How well do first-principles methods describe SrTa2O6 (Pnma)?

### Band gap
| source | value | notes |
|---|---|---|
| MS2 | 3.57 eV | calculated |
| DFT-r2SCAN | 3.82 eV | calculated |
| r2SCAN, corrected for spin-orbit coupling | 3.80 eV | calculated |
| HLE17, on the r2SCAN structure | 3.35 eV | calculated |
| DFT-HSE06 | 4.86 eV | calculated |
| PBE+D3 | 3.40 eV | calculated |
| GW (G0W0 from r2SCAN) | 5.28 eV | calculated |
| mBJ, on the r2SCAN structure | 4.61 eV | calculated |
| PBE0 | 5.59 eV | calculated |
| r2SCANh | 4.68 eV | calculated |
| PBEsol-1/2, on the r2SCAN structure | 5.19 eV | calculated |
| DFT-PBEsol | 3.34 eV | calculated |
| HSE06, on the r2SCAN structure | 4.83 eV | calculated |
| revTPSS | 3.41 eV | calculated |
| experiment | 4.4 eV | powder, diffuse-reflection absorption spectroscopy |

### Volume
| source | value | notes |
|---|---|---|
| r2SCAN+D4 | 13.1 Å³/atom | calculated |
| PBE+D3 | 13.24 Å³/atom | calculated |
| PBE0 | 13.18 Å³/atom | calculated |
| B3LYP | 13.54 Å³/atom | calculated |
| SCAN | 13.03 Å³/atom | calculated |
| DFT-PBE | 13.52 Å³/atom | calculated |
| rev-vdW-DF2 | 13.25 Å³/atom | calculated |
| DFT-PBEsol | 13.05 Å³/atom | calculated |
| optB86b-vdW | 13.21 Å³/atom | calculated |
| DFT-HSE06 | 13.19 Å³/atom | calculated |
| DFT-r2SCAN | 13.18 Å³/atom | calculated |
| r2SCANh | 13.11 Å³/atom | calculated |
| BLYP | 13.93 Å³/atom | calculated |
| DFT (LDA) | 12.68 Å³/atom | calculated |
| experiment | 13.12 Å³/atom | diffraction |